Simulation summary

zinc-blende ZnSe(110) slab, 11.9 Å thick / HSE06@PBE / calculated min. direct gap 2.742 eV [expt.: ZnSe (F-43m): band gap = 2.7 eV (p-type)]
rhombohedral Ga1 In1 P1 Sb1(112̄0) slab (space group R3m), 8.5 Å thick / GGA-PBEsol / calculated min. direct gap 1.055 eV
monoclinic Se1 Te5(100) slab (space group P2), 17.4 Å thick / HSE06@PBE / calculated min. direct gap 1.042 eV
thortveitite-type cadmium pyroarsenate / HSE06@PBE / calculated min. direct gap 3.789 eV
germanane (germanium monohydride) (space group P3̄m1), 2D sheet, 3L / rev-vdW-DF2 / calculated min. direct gap 0.838 eV
cubic hafnium oxysulfide (space group P2₁3) / AM05 / calculated min. direct gap 3.553 eV
magnesium oxide, slab model of the (110) surface, approx. thickness 10 Å, Zn instead of the outermost Mg / GGA-PBE / calculated min. direct gap 1.323 eV
CdZnSSe (space group P3m1), (11-20) surface, 4.0 Å film / GGA-PBEsol / calculated min. direct gap 2.547 eV [expt.: Cd0.5Zn0.5S0.5Se0.5 (wurtzite, P63mc): band gap = 2.43 eV (film, 300 K, optical transmission)]
3R-molybdenum ditelluride / rVV10 / calculated min. direct gap 1.011 eV [expt.: MoTe2 (P63/mmc): smallest direct gap = 1.06 eV (spectroscopic ellipsometry)]
tetragonal Pb2 S1 Se1(100) slab (space group P4/nmm), 4.3 Å thick / GGA-PBEsol / calculated min. direct gap 1.765 eV [expt.: bulk PbS0.5Se0.5 (alloy, Fm-3m): band gap = 0.33 eV (300 K)]
trigonal Cd1 Se2 Zn1(112̄0) slab (space group P3m1), 4.1 Å thick / HSE06@PBE / calculated min. direct gap 3.302 eV [expt.: bulk Cd1 Se2 Zn1 (alloy, F-43m): band gap = 2.1 eV (experimental value quoted from Adachi's 2009 compilation)]
trigonal As2 Ca1 Zn2 (space group P3̄m1) / GGA-PBE / calculated min. direct gap 0.371 eV
Mg3ZnS4 (space group P4/mmm) / HSE06@PBE / calculated min. direct gap 2.757 eV
tetradymite Bi₂Te₂S / HSEsol / calculated min. direct gap 0.651 eV [expt.: band gap = 0.22 eV (polycrystal, from the Seebeck coefficient against temperature)]
Ga2Ge2O7 (space group C2/c), (001) surface, 13.9 Å film / HSE06@PBE / calculated min. direct gap 4.471 eV
SnGeBi4Te8 (space group C2/m), sheet, 1 layer / HSE06@PBE / calculated min. direct gap 1.285 eV
rhombohedral Cd1 Se1 Te1 Zn1 (space group R3m) / WC / calculated min. direct gap 0.556 eV
wurtzite AlP (space group P63mc), (10-10) surface, 16.6 Å film / HSE06@PBE / calculated min. direct gap 2.697 eV [expt.: bulk AlP (F-43m): smallest direct gap = 3.55 eV (300 K)]
beta-gallium oxide(100) slab (space group C2/m), 17.9 Å thick / PBE+D4 / calculated min. direct gap 2.259 eV [expt.: bulk Ga2O3 (β, C2/m): smallest direct gap = 4.9 eV (ARPES)]
anti-CdCl2-type cesium oxide(112̄0) slab, 10.3 Å thick / optB88-vdW / calculated min. direct gap 0.764 eV [expt.: bulk Cs2O (R-3m): smallest direct gap = 2.2 eV (powder, 4.2 K, optical absorption)]
tiemannite (mercury selenide), (110) surface, 4.3 Å thick / r²SCAN+rVV10 / calculated min. direct gap 1.354 eV [expt.: bulk HgSe (F-43m): band gap = 0.0 eV (zero-gap material)]
monoclinic Ge1 S1 Se1 Sn1 (space group Pm), 2D sheet, 4L / DFT-LDA / calculated min. direct gap 0.865 eV
rhombohedral In1 S1 Sb1 Te2 (space group R3m) / HSE06@PBE / calculated min. direct gap 1.318 eV
orthorhombic As3 Ga5 P2 (space group Imm2) / HSE06@PBE / calculated min. direct gap 1.797 eV [expt.: GaAs0.6P0.4 (alloy, F-43m): band gap = 1.91 eV (300 K)]
orthorhombic As2 Ga1 Li1 Na2 (space group Cmce) / PBE+D3 / calculated min. direct gap 0.667 eV
cubic potassium fluoride (space group Fm3̄m) / HSE06 hybrid DFT / calculated min. direct gap 8.313 eV [expt.: band gap = 10.8 eV]
cubic potassium telluride(111) slab (space group Fm3̄m), 14.3 Å thick / rSCAN / calculated min. direct gap 2.492 eV
trigonal Ga1 In1 S1 Se1 (space group P3m1), 2D sheet, 1-layer / PBE+D3 / calculated min. direct gap 1.362 eV
antifluorite lithium selenide(111) slab, 6.9 Å thick / PBE0@PBE / calculated min. direct gap 4.729 eV
rhombohedral Ga1 In1 N2 (space group R3m) / PW91 / calculated min. direct gap 0.161 eV [expt.: In0.5Ga0.5N (alloy, wurtzite, P63mc): band gap = 1.75 eV (film, 295 K, optical absorption)]
alumotantite (aluminum tantalate), (010) surface, 11.3 Å thick / GGA-PBEsol / calculated min. direct gap 3.366 eV
WMoS4 (space group Cm) / r²SCAN+D3(BJ) / calculated min. direct gap 1.591 eV [expt.: WMoS4 (alloy, P63/mmc): smallest direct gap = 1.85 eV (photoluminescence)]